* GeSi2C2Sn [#44], -0.75% biaxial strain in the (010) plane: r2SCAN atomic volume 14.7 Å^3/atom
* BaPbTi2O6 (barium lead titanium oxide) [#25], -0.8% biaxial strain in the (010) plane: PBEsol calculated bandgap 1.92 eV
* V3Fe3Sn2 intermetallic [#187], +1.5% uniaxial strain along [0001]: PBE net spin moment 0.72 μ_B/atom
* LiBiO3 [R-3c]: mBJ calculated Eg^dir 1.383 eV [experiment: LiBiO3 (Pccn): optical gap = 1.7 eV (diffuse reflectance)]
* vacancy-ordered double perovskite Rb2TeCl6, -2.4% biaxial strain in the (001) plane: PBE0@PBE calculated bandgap 4.03 eV [experiment: unstrained Rb2TeCl6 (Fm-3m): optical gap = 2.38 eV (300 K, diffuse reflectance)]
* orthorhombic Cu2GeSe3, +0.5% biaxial strain in the (001) plane: LDA calculated bandgap 0.00 eV [experiment: unstrained Cu2GeSe3 (Imm2): band gap = 0.78 eV (direct)]
* TaPtAl2 intermetallic [#26], +2% uniaxial strain along [001], other dimensions held: PBEsol mean nearest-neighbour distance 2.725 Å, minimum first-shell coordination distance d_min of Ta 2.756 Å, d_max from Ta to its first coordination shell 2.996 Å
* ScIn3O6 [Cm], on the lattice of ScGa3O6: PBEsol hole effective mass (harmonic mean over directions) 1.505 m_e
* Ta2O5 (tantalum oxide) [#139]: LDA mass density 5.629 g/cc, mean nearest-neighbour distance 1.900 Å, cell parameter a 5.221 Å, length of lattice vector c 9.562 Å, shortest Ta nearest-neighbor distance 1.878 Å [experiment: Ta2O5 (orthorhombic): density = 8.02 g/cm³ (theoretical density)]
* cubic ZnS, -1% uniaxial strain along [110]: HSE06@PBE calculated Eg^dir 3.131 eV [experiment: unstrained ZnS (F-43m): band gap = 3.7 eV (295 K, optical transmission)]
* tetragonal LaC2 [#139], +1.6% uniaxial strain along [001]: PBEsol (remark: without LO-TO splitting) highest Γ-point phonon frequency 1638 cm-1
* Pb3CdS4 (lead cadmium sulfide) [#166]: PET-OMat-S (machine-learned potential) atomic volume 25.4 Å^3/atom
* Nb2S3Se [P-3m1], P-3m1 order with 5% unlike pairs: PET-OMat-S (machine-learned potential) (remark: doubtful: it includes the strain energy of another functional's geometry) ΔHf -0.95 eV/atom
* NbMo2 intermetallic [#139]: PBE elastic Debye temperature θD 420.3 K
* B2NP [R3m], +2% biaxial strain in the (0001) plane, other dimensions held: HSE03 calculated bandgap 1.04 eV
* AlAs (aluminum arsenide) [#205]: PBEsol cell parameter a 6.946 Å, mass density 4.039 g/cc, mean nearest-neighbour distance 2.428 Å [experiment: AlAs (phase not stated): density = 3760 kg/m³, or 3.76 g/cm³ (4 K)]
* Zr4VCr2N7 (zirconium vanadium chromium nitride) [#12], on the lattice of Nb4VCr2N7: PBEsol density of states N(E) averaged over approximately EF ± 0.4 eV 0.453 states/eV per atom, spin polarisation in the vicinity of the Fermi level 0.49 %, highest spin moment of any atom 1.801 Bohr magnetons
* Zn4S3Se [#6]: LDA me* 0.15 m_e
* PbFe2SnO6 [R3]: PBEsol (remark: doubtful: it includes the strain energy of another functional's geometry) ΔHf -1.29 eV/atom
* Bi3SbTe6, isolated sheet, +1.6% biaxial strain in its plane: PBEsol (remark: doubtful) hole effective mass (harmonic mean over directions) 0.496 m_e
* Ba2TiVO6 [P4/mmm]: r2SCAN mass density 6.239 g/cc, mean nearest-neighbour distance 2.141 Å, cell parameter a 3.957 Å, length of lattice vector c 7.980 Å, average Ba-site bond length (12 nearest neighbors) 2.806 Å
* InGaAl2N4 [P-42m], -2% uniaxial strain along [100]: PBE calculated bandgap 1.73 eV
* Cs2Zn3N2Se [#191]: PBE mass density 3.826 g/cc, mean nearest-neighbour distance 2.489 Å, cell parameter a 6.325 Å, length of lattice vector c 7.128 Å, average Se-site bond length (6 nearest neighbors) 3.652 Å
* SrEu intermetallic [#65]: PBE+D3(BJ)+U net spin moment 0.00 μ_B/atom
* CoNiC2 (cobalt nickel carbide) [#38]: MACE-MPA-0 (machine-learned potential) (remark: without LO-TO splitting) highest Γ-point phonon frequency 971 cm-1
* Fe2MnPt3Ni2 intermetallic [#47]: MACE-MPA-0 (machine-learned potential) ΔHf -0.19 eV/atom
* TaNbN2 (tantalum niobium nitride) [#59]: WC density of states N(E) averaged over approximately EF ± 0.2 eV 0.428 states/eV per atom
* GaAlP2 (gallium aluminum phosphide) [#115]: MS2 atomic volume 20.6 Å^3/atom
* CuGaSiO4 [#9]: r2SCAN calculated Eg^dir 1.283 eV
* Cs3RbCl4 (cesium rubidium chloride) [#65], Cmmm order with 42% unlike pairs: HSE06@PBE calculated bandgap 6.21 eV
* Se [#221], +1.2% biaxial strain in the (001) plane: PBE density of states N(E) averaged over approximately EF ± 0.2 eV 0.513 states/eV per atom, average electron speed at the Fermi level 15.36 10⁵ m/s, average in-plane stress (tensile positive) 1.769 GPa
* Ga2PCl [#31]: PBE (remark: doubtful) average high-frequency dielectric constant 14.19, static refractive index n(0) averaged over directions 3.766